crystal; space group; system; functional; remark; result; measured
InGaSSe; -; sheet; HSEsol; -; IP 6.61 eV; -
ordered Hg0.5Zn0.5S; No. 186; -; MACE-MPA-0+D3(BJ) (machine-learned potential); -; enthalpy of formation -0.50 eV/atom; -
Ta2O5; Pbam; -1.2% biaxial strain in the (010) plane; PBE; doubtful; directionally averaged hole effective mass (harmonic mean) 4.523 mₑ; -
PtS2; -; sheet; r2SCAN+SOC; -; calculated smallest direct gap 2.093 eV; -
SbTe4V; No. 31; ε_biax = -3% in the (001) plane; r2SCAN+rVV10; -; electronic DOS in a window of about ±0.4 eV centered on the Fermi energy 0.629 states/eV per atom; -
B2Mn; No. 191; biaxially strained by -3.6% in the (11-20) plane, cell otherwise fixed; AM05; not the ground state; "electronic DOS in a window of about ±0.2 eV centered on the Fermi energy 0.318 states/eV per atom; mean Fermi velocity ⟨vF⟩ 4.965 10⁵ m/s; spin polarization near the Fermi level -3.24 %; largest on-site spin moment 1.550 μB"; unstrained B2Mn (P6/mmm): ordered moment = 2.6 μB (powder, for Mn, neutron diffraction)
kesterite Cu2S4SnZn; -; biaxially strained by +2% in the (001) plane, cell otherwise fixed; PBEsol; -; "average nearest-neighbor distance 2.338 Å; shortest center-to-vertex distance in the Cu coordination polyhedron 2.312 Å; longest Cu bond length in the first coordination shell 2.316 Å"; -
Nb6PdPt; No. 123; in the V6PtPd lattice; PBE; -; "average nearest-neighbor distance 2.626 Å; average of the 14 shortest interatomic distances from the Nb site 2.802 Å"; -
ordered Sn0.25Si0.75C; No. 156; ε_biax = +2% in the (0001) plane; vdW-DF-cx; -; volume 12.4 Å^3/atom; -
CdF2; No. 136; in the HgF2 lattice; PBE0; -; calculated VBM–CBM gap 5.24 eV; unstrained CdF2 (Fm-3m): band gap = 8.0 eV (approximate value)
ordered SnSe0.25Te0.75; No. 123; biaxially strained by -4.5% in the (001) plane, cell otherwise fixed; PBEsol; -; "average nearest-neighbor distance 2.964 Å; shortest center-to-vertex distance in the Te coordination polyhedron 2.962 Å; longest Te bond length in the first coordination shell 3.238 Å"; -
BIn3N4; No. 6; -; PBE; -; volume 13.3 Å^3/atom; -